Calculated properties

formula  space group  case  experiment  method  remark  result
Cd-Al compound CdAl₃  No. 187  -  -  r²SCAN  -  volume 17.6 Å³ per atom
AlOCl (aluminum oxide chloride)  No. 59  uniaxially strained by +1% along [100]  unstrained AlOCl (Pmmn): volume = 16.71 Å³/atom (diffraction)  MACE-MPA-0+D3(BJ) (machine-learned potential)  -  volume 15.6 Å³ per atom
Pb₂ZrRuO₆ (lead zirconium ruthenium oxide)  No. 123  -  -  PBE  -  formation energy -1.69 eV per atom
HfZrTi₂N₄ (hafnium zirconium titanium nitride)  No. 47  (010) biaxial strain, ε = +1.6%  -  r²SCAN  without LO-TO splitting  highest zone-center phonon 589 cm⁻¹
SnPtS₂Se₂  No. 10  -  -  r²SCAN+rVV10  -  volume 22.7 Å³ per atom
FePdB  Cm  -  -  MACE-MPA-0 (machine-learned potential)  -  lowest optical phonon at the zone centre (negative if imaginary) 78.66 cm⁻¹
NaBiO₃ (sodium metabismuthate)  No. 161  R3c symmetry prior to optimization  -  PBEsol  without LO-TO splitting  highest zone-center phonon 621 cm⁻¹
LiCoF₄ (lithium cobalt fluoride)  No. 14  -  volume = 10.61 Å³/atom (diffraction)  SevenNet-l3i5 (machine-learned potential)  -  volume 11.3 Å³ per atom
In₂GaAlSb₄ (indium gallium aluminum antimonide)  No. 156  -  -  PET-MAD-S 1.6 (machine-learned potential)  -  volume 32.1 Å³ per atom
3R-tungsten(IV) sulfide  No. 160  -  optical gap = 2.07 eV (3R)  r²SCANh  -  calculated band gap 1.51 eV
K₂TiCl₄Br₂  No. 44  -  -  PBEsol  -  calculated smallest direct gap 1.487 eV
scrutinyite (plumbic oxide)  -  (100) biaxial strain, ε = +1%  -  LDA  doubtful: it relaxed to a cell whose proportions differ from the given one's by over 8%  lowest optical phonon at the zone centre (negative if imaginary) 59.11 cm⁻¹